Simulation summary

compound & space group & case & method & remark & result & measured \\
\hline
Ga$_{3}$AlN$_{4}$ & Pm, monoclinic & - & HSE06, with r2SCAN's spin-orbit correction & - & calculated absorber band gap in the cell 3.72 eV & Ga3AlN4 (alloy, P63mc): band gap 3.95 eV (film, 106 nm, 300 K, spectroscopic ellipsometry) \\
BiInTe$_{2}$ & R$\bar{3}$m, rhombohedral & - & HSE06 hybrid DFT & without spin-orbit coupling & calculated E$_{g}$ 0.00 eV & - \\
Ga$_{2}$Si$_{2}$O$_{7}$ & C2/c, monoclinic & - & HSE06 hybrid DFT & - & calculated E$_{g}$ 5.98 eV & - \\
mullite-type Bi$_{2}$Fe$_{4}$O$_{9}$ & - & - & r2SCANh & - & calculated E$_{g}$ 3.02 eV & band gap 2.1 eV (approximate value) \\
Laves phase RbBi$_{2}$ & - & - & r2SCAN meta-GGA & - & volume 37.2 Å³ per atom & - \\
CuGaSnS$_{4}$ & I$\bar{4}$, tetragonal & - & HSE06 hybrid DFT & - & calculated E$_{g}$ 2.12 eV & - \\
Ag$_{3}$SbTe$_{3}$ & Pnma, orthorhombic & light: sun, lifetime: 1, gap: HSE06, bands: semilocal & a photovoltaic cell's simulation (drift-diffusion, with HSE06's gap and AMSET on r2SCAN's bands) & - & η$_{cell}$ under solar irradiation 11.22 %; open-circuit voltage (V$_{OC}$) in sunlight 0.56 V; short-circuit photocurrent normalised to incident solar power 277 mA/W; fill factor (FF) under sunlight 72 % & - \\
SrCaAl2Si2N6 & P1 & - & r2SCAN meta-GGA & - & calculated E$_{g}$ 3.77 eV & - \\
RbBaSiO$_{3}$(OH) & P2$_{1}$, monoclinic & - & r2SCAN meta-GGA & - & shear modulus G 29 GPa; Young modulus 74 GPa & - \\
GeTe & Pnma & - & AFQMC on cohesion (with the RPA's size correction) & - & cohesive energy from auxiliary-field quantum Monte Carlo 3.169 eV per atom; relative correlation contribution to the cohesive energy 63 % & GeTe (R3m): cohesive energy 589 kJ/mol (heats of formation) \\
ThHg2Sn & I4/mmm & (112) surface & r2SCAN meta-GGA & - & E$_{surf}$ 0.65 J m-2 & - \\
trinickel silicide & Pm$\bar{3}$m, cubic & - & r2SCAN meta-GGA & - & calculated E$_{g}$ 0.00 eV & band gap 0 eV (metallic, no gap) \\
AlBa2S5Sb & No. 62 & - & DD-r2SCANH with spin-orbit coupling & - & calculated E$_{g}$ 3.84 eV & band gap 2.57 eV (powder, 295 K, diffuse reflectance) \\
SnV$_{2}$O$_{7}$ & Pa$\bar{3}$, cubic & - & r2SCAN meta-GGA & - & mass per unit volume 3.27 g/cm³; energy relative to the most stable decomposition products -2 meV/atom; cohesive energy 5.54 eV per atom & - \\
Hf$_{4}$AlC$_{3}$ & P6$_{3}$/mmc, hexagonal & - & derived from r2SCAN and from the RPA on formation and cohesion (on r2SCAN's orbitals) & - & random-phase approximation energy of formation relative to the DFT value 0.026 eV per atom & - \\
SrLaNiRuO6 & Pc & - & r2SCAN+rVV10 & - & mass per unit volume 6.70 g/cm³; energy relative to the most stable decomposition products -25 meV/atom; cohesive energy 5.87 eV per atom & - \\